DFT results

MoSSe, 2D slab; Stillinger-Weber (force field) (remark: without LO-TO splitting); highest-frequency Γ mode without LO–TO splitting 480 cm-1
Ga3PSb2 in I-4m2, on the lattice of In3PSb2; r²SCAN (remark: without LO-TO splitting); highest-frequency Γ mode without LO–TO splitting 255 cm-1
Ba2H3Hf2N3 in P-4m2; PET-MAD-S 1.6 (machine-learned potential) (remark: without LO-TO splitting); highest-frequency Γ mode without LO–TO splitting 1148 cm-1
YNiBi in F-43m, on the lattice of YPtBi; r²SCAN (remark: doubtful: the smearing may have much effect on the result; without LO-TO splitting); highest-frequency Γ mode without LO–TO splitting 139 cm-1
CuIn4 in C2/m; PET-MAD-S 1.6 (machine-learned potential) (remark: doubtful: it relaxed to a cell whose proportions differ from the given one's by over 8%; without LO-TO splitting); highest-frequency Γ mode without LO–TO splitting 179 cm-1
As2LaPd2 in I4/mmm, (001)-plane biaxial strain: -2%; DFT-LDA (remark: without LO-TO splitting); highest-frequency Γ mode without LO–TO splitting 239 cm-1
CdS5Zn4 in I-4m2; GGA-PBE (remark: without LO-TO splitting); highest-frequency Γ mode without LO–TO splitting 317 cm-1
Sb2Te3 in Pnma; PBE+D3(BJ) (remark: without LO-TO splitting); highest-frequency Γ mode without LO–TO splitting 166 cm-1; vs experimental value: Sb2Te3 (rhombohedral, R-3m): highest zone-centre phonon 165 cm⁻¹ (Raman spectroscopy)
B8FeMn in P2/m; MACE-MPA-0 (machine-learned potential) (remark: without LO-TO splitting); highest-frequency Γ mode without LO–TO splitting 830 cm-1
Sc3AlGe in Pm-3m; DFT-LDA (remark: without LO-TO splitting); highest-frequency Γ mode without LO–TO splitting 395 cm-1
InAlN2 in P3m1, on the lattice of InGaN2; SevenNet-0 (machine-learned potential) (remark: without LO-TO splitting); highest-frequency Γ mode without LO–TO splitting 632 cm-1
CdHg2STe2 in P3m1; Stillinger-Weber (force field) (remark: without LO-TO splitting); highest-frequency Γ mode without LO–TO splitting 320 cm-1
delta-NTi, uniaxially strained by +1% along [001]; DFT-LDA (remark: without LO-TO splitting); highest-frequency Γ mode without LO–TO splitting 557 cm-1
AlAs2Ga2Sb in P3m1; GGA-PBE (remark: without LO-TO splitting); highest-frequency Γ mode without LO–TO splitting 353 cm-1
sylvite (ClK); GGA-PBE (remark: without LO-TO splitting); highest-frequency Γ mode without LO–TO splitting 129 cm-1; vs experimental value: highest zone-centre phonon 145.4 cm⁻¹
cubic O3PbTi; MACE-MPA-0 (machine-learned potential) (remark: without LO-TO splitting); highest-frequency Γ mode without LO–TO splitting 458 cm-1; vs experimental value: O3PbTi (tetragonal, P4mm): highest zone-centre phonon 794 cm⁻¹ (single crystal, A1(LO3) mode, Raman)
Al4N3P in P-43m; GGA-PBEsol (remark: without LO-TO splitting); highest-frequency Γ mode without LO–TO splitting 585 cm-1
Al2NP in P3m1, external pressure of 15 GPa; PET-OMat-S (machine-learned potential) (remark: without LO-TO splitting); highest-frequency Γ mode without LO–TO splitting 722 cm-1
rutile TiO2 in P42/mnm, +0.5% biaxial strain in the (001) plane; GFN1-xTB (tight binding) (remark: without LO-TO splitting); highest-frequency Γ mode without LO–TO splitting 659 cm-1; vs experimental value: unstrained TiO2 (rutile, P42/mnm): highest zone-centre phonon 826 cm⁻¹ (Raman-active B2g mode)
BaSr2Zr3O9 in P4/mmm; GGA-PBEsol (remark: without LO-TO splitting); highest-frequency Γ mode without LO–TO splitting 785 cm-1
HgS2Zn in P3m1; SevenNet-l3i5 (machine-learned potential) (remark: without LO-TO splitting); highest-frequency Γ mode without LO–TO splitting 310 cm-1
1T-Se2Ti in P-3m1, (0001)-plane biaxial strain: -1%; vdW-DF-cx (remark: without LO-TO splitting); highest-frequency Γ mode without LO–TO splitting 304 cm-1
CdCl2-type Cl2Ni, (0001)-plane biaxial strain: +2%; rev-vdW-DF2 (remark: without LO-TO splitting); highest-frequency Γ mode without LO–TO splitting 257 cm-1
C5Si4Sn in I-4m2; GGA-PBE (remark: without LO-TO splitting); highest-frequency Γ mode without LO–TO splitting 868 cm-1